Crystal, Space group, Functional, Volume [A^3/atom], expt.
B11 ZrAg, P4/nmm, LDA, 19, volume 19.85 Å³/atom (diffraction)
IrPdGe2, P21, LDA, 15, -